1. TaNbC2 [P-6m2]: PET-OMAD-S (machine-learned potential) C44 215.3 GPa
2. anatase TiO2, -1.2% [001] uniaxial strain: GFN1-xTB (tight binding) volume 10.1 Å³ per atom; vs measured: unstrained TiO2 (I41/amd): volume 12.01 Å³/atom (diffraction)
3. Pb2ZrTiO6 [Pmm2], (001) plane strained biaxially by -0.75%: DFT (PBE) (remark: doubtful) directionally averaged hole effective mass (harmonic mean) 0.542 m0
4. Al2PAs [R3m], +3% uniaxial strain along [0001]: r2SCAN+D4 volume 21.8 Å³ per atom
5. TaNbO4 [Cmmm], at 4 GPa: DFT (PBE) a-axis lattice constant 7.000 angstrom, lattice parameter b 7.008 angstrom, lattice parameter c 2.889 angstrom, volumetric mass density 7.918 g/cm^3, average distance from each atom to its closest neighbor 2.016 angstrom
6. W2C [P-31m]: MACE-MPA-0 (machine-learned potential) enthalpy of formation -0.08 eV/atom; vs measured: W2C (phase not stated): formation enthalpy -6.3 kcal/mol (298 K, combustion calorimetry)
7. covellite CuS [P63/mmc], +3.6% [0001] uniaxial strain: DFT (PBE) ⟨ε⊥⟩ -0.388 %
8. Al2AsSb [R3m], +6.75% shear strain between [1-100] and [0001]: HSE06@PBE theoretical Eg 0.89 eV
9. demicheleite-(Cl) (BiSCl) [Pnma], (001) plane strained biaxially by +1.5%: PBE+D3(BJ) lowest ω_opt(Γ) (< 0 if imaginary) 22.54 1/cm, direction-averaged optical dielectric constant 7.594, orientationally averaged refractive index in the long-wavelength limit 2.756
10. HfZr3O8 [C222], +0.75% biaxial strain in the (001) plane: r2SCAN meta-GGA (remark: doubtful) directionally averaged hole effective mass (harmonic mean) 1.236 m0
11. In2SeS [Pmn21]: DFT (PBEsol) K0 32 GPa
12. 6H-SiC [P63mc]: HSE06@PBE theoretical Eg 2.97 eV; vs measured: band gap 3.0 eV (6H, UV-Vis-NIR transmission)
13. t-Se, (10-10) plane strained biaxially by -3.6%: PBE+D3(BJ) theoretical Eg 0.36 eV; vs measured: unstrained Se (P3121): band gap 1.86 eV
14. CuSbS2 [P3m1]: PET-OMat-S (machine-learned potential) C11 56.37 GPa, C12 38.27 GPa, C13 58.83 GPa, C33 102.3 GPa, C44 -68.88 GPa
15. Ge8SSe4Te3 [Pm], +1.5% [010] uniaxial strain: rev-vdW-DF2 volume 25.1 Å³ per atom
16. InBN2 [R3]: RPBE+D3 DOS near EF (about ±0.4 eV) 0.055 states/eV per atom